Calculated properties

V2WMoS8 (P-6m2), +1.5% biaxial strain in the (0001) plane by RPBE → density of states N(E) averaged over approximately EF ± 0.4 eV 0.256 states/eV per atom, spin polarization ratio near the Fermi energy -26.29 %, maximum site-projected spin moment 0.752 μ_B
TiCo6Ge6 (P6/mmm) by DFT (PBE) → density of states N(E) averaged over approximately EF ± 0.4 eV 0.826 states/eV per atom, spin polarization ratio near the Fermi energy -0.27 %, maximum site-projected spin moment 0.073 μ_B
In3Cu5O4 (Cm), -1% biaxial strain in the (010) plane by DFT (PBEsol) (remark: doubtful: the average over energy may be far from the value at the Fermi level itself, and can even change the other way) → density of states N(E) averaged over approximately EF ± 0.4 eV 0.200 states/eV per atom
ScTiN2 (R-3m) by AM05 → density of states N(E) averaged over approximately EF ± 0.4 eV 0.310 states/eV per atom
CoWP (Pnma), +1% uniaxial strain along [010] by PW91 → density of states N(E) averaged over approximately EF ± 0.4 eV 0.639 states/eV per atom, elastic strain energy 0.711 meV per atom, uniaxial normal stress (compression negative) 2.257 GPa
MgCdC12 (P6/mmm), at 15 GPa by DFT (PBE) → density of states N(E) averaged over approximately EF ± 0.4 eV 0.169 states/eV per atom
Mn2AuZn (P4/mmm), +1% uniaxial strain along [110] by DFT (PBEsol) → density of states N(E) averaged over approximately EF ± 0.4 eV 0.668 states/eV per atom, maximum site-projected spin moment 3.338 μ_B, elastic strain energy 0.578 meV per atom, uniaxial normal stress (compression negative) 1.278 GPa
Ag3Cu3Sn2 (Pm), +1.6% uniaxial strain along [001], other dimensions held by PBEsol+D3 → density of states N(E) averaged over approximately EF ± 0.4 eV 0.261 states/eV per atom
LiMg14Sn (Amm2) by DFT (PBEsol) → density of states N(E) averaged over approximately EF ± 0.4 eV 0.395 states/eV per atom
Mo4S5SeTe2 (P3m1), at 1 GPa by PBE+D3(BJ) (remark: doubtful) → density of states N(E) averaged over approximately EF ± 0.4 eV 0.116 states/eV per atom
La2Ni8AlGa (P-6m2) by DFT (PBE) (remark: doubtful: the average over energy may be far from the value at the Fermi level itself, and can even change the other way) → density of states N(E) averaged over approximately EF ± 0.4 eV 0.678 states/eV per atom
TaNb2ReS8 (P2/m) by rev-vdW-DF2 → density of states N(E) averaged over approximately EF ± 0.4 eV 0.475 states/eV per atom
PbVGe2 (P3m1), on the lattice of PbSiGe2 by r2SCAN meta-GGA (remark: doubtful) → density of states N(E) averaged over approximately EF ± 0.4 eV 0.562 states/eV per atom, spin polarization ratio near the Fermi energy 17.37 %, maximum site-projected spin moment 1.591 μ_B
NbHf3O8 (C222) by DFT (PBEsol) (remark: doubtful) → density of states N(E) averaged over approximately EF ± 0.4 eV 0.329 states/eV per atom
TiNbAlC (P-3m1), P-3m1 order with 17% unlike pairs by DFT-LDA → density of states N(E) averaged over approximately EF ± 0.4 eV 0.371 states/eV per atom
TiRuO4 (P2_1/c) by DFT (PBEsol) → density of states N(E) averaged over approximately EF ± 0.4 eV 0.665 states/eV per atom, spin polarization ratio near the Fermi energy -14.93 %, maximum site-projected spin moment 0.392 μ_B
Zr3CN2 (C2/m), C2/m order with 50% unlike pairs by TPSS → density of states N(E) averaged over approximately EF ± 0.4 eV 0.289 states/eV per atom
Ti2Re2SSe7 (P3m1) by rev-vdW-DF2 → density of states N(E) averaged over approximately EF ± 0.4 eV 0.688 states/eV per atom
Hf3V3Al6C10 (P-3m1) by AM05 → density of states N(E) averaged over approximately EF ± 0.4 eV 0.230 states/eV per atom
W3NbS5Se3 (P3m1) by r2SCAN meta-GGA → density of states N(E) averaged over approximately EF ± 0.4 eV 0.202 states/eV per atom
InB2As3 (P-6m2) by PBE+D3(BJ) → density of states N(E) averaged over approximately EF ± 0.4 eV 0.297 states/eV per atom
CrRh2O4 (Fd-3m) by DFT (PBE) (remark: doubtful) → density of states N(E) averaged over approximately EF ± 0.4 eV 0.852 states/eV per atom
HfTa2Nb3C6 (Cm), +1.5% biaxial strain in the (100) plane by DFT (PBEsol) → density of states N(E) averaged over approximately EF ± 0.4 eV 0.324 states/eV per atom, elastic strain energy 9.114 meV per atom, average in-plane stress (σxx + σyy)/2 (tensile > 0) 8.723 GPa
Co6AsP (C2) by DFT (PBEsol) → density of states N(E) averaged over approximately EF ± 0.4 eV 1.117 states/eV per atom, spin polarization ratio near the Fermi energy -49.68 %, maximum site-projected spin moment 1.343 μ_B
Au3Cu5Sb8 (P-3m1), +2% biaxial strain in the (0001) plane, other dimensions held by r2SCAN meta-GGA → density of states N(E) averaged over approximately EF ± 0.4 eV 0.428 states/eV per atom, elastic strain energy 9.977 meV per atom, average in-plane stress (σxx + σyy)/2 (tensile > 0) 3.783 GPa
Mn3AgN (P-4m2) by DFT (PBE) → density of states N(E) averaged over approximately EF ± 0.4 eV 0.781 states/eV per atom, maximum site-projected spin moment 3.112 μ_B [observed: Mn3AgN (Pm-3m): ordered moment 3.1 μB (powder, for Mn, 4.2 K, neutron diffraction)]
pyrite CoS2 by DFT (PBEsol) → density of states N(E) averaged over approximately EF ± 0.4 eV 0.619 states/eV per atom, spin polarization ratio near the Fermi energy 14.13 %, maximum site-projected spin moment 0.709 μ_B [observed: ordered moment 0.9 μB (pyrite type, for Co, neutron diffraction and NMR)]
Co3NiSi8 (Pm-3m) by DFT (PBEsol) → density of states N(E) averaged over approximately EF ± 0.4 eV 0.291 states/eV per atom
ordered W0.5Mo0.5N (P3m1) by r²SCAN+D3(BJ)-ATM → density of states N(E) averaged over approximately EF ± 0.4 eV 0.355 states/eV per atom
FeSb (P6_3/mmc), spins alternating (10-10) planes by DFT-LDA → density of states N(E) averaged over approximately EF ± 0.4 eV 0.891 states/eV per atom, maximum site-projected spin moment 1.973 μ_B
CuRu2P2I2 (F-43m), +1% uniaxial strain along [111] by RPBE → density of states N(E) averaged over approximately EF ± 0.4 eV 0.437 states/eV per atom
VSn4S9Se (P3m1) by DFT-LDA → density of states N(E) averaged over approximately EF ± 0.4 eV 0.202 states/eV per atom, spin polarization ratio near the Fermi energy 62.39 %, maximum site-projected spin moment 1.072 μ_B